According to SOGGA, tetragonal BeZn4Te5 (I-4m2) has a calculated band gap of 1.63 eV. At the MS1 level, orthorhombic MoSSe (Pnma) shows a calculated band gap of 0.00 eV. Experiment gives MoSSe (P3m1) a band gap of 1.96 eV (film, 1 layer, 13 K, scanning tunnelling spectroscopy).